First-principles data

Compound & Symmetry & Case & Functional & Calculated band gap [eV] & measured \\
\hline
Sr2Cu2ZnO2Se2 & I4/mmm, no. 139 & (100)-oriented surface, 8.1 Å thin film & HSE06 hybrid DFT & 1.4 & bulk Sr2Cu2ZnO2Se2 (I4/mmm): band gap 2.2 eV \\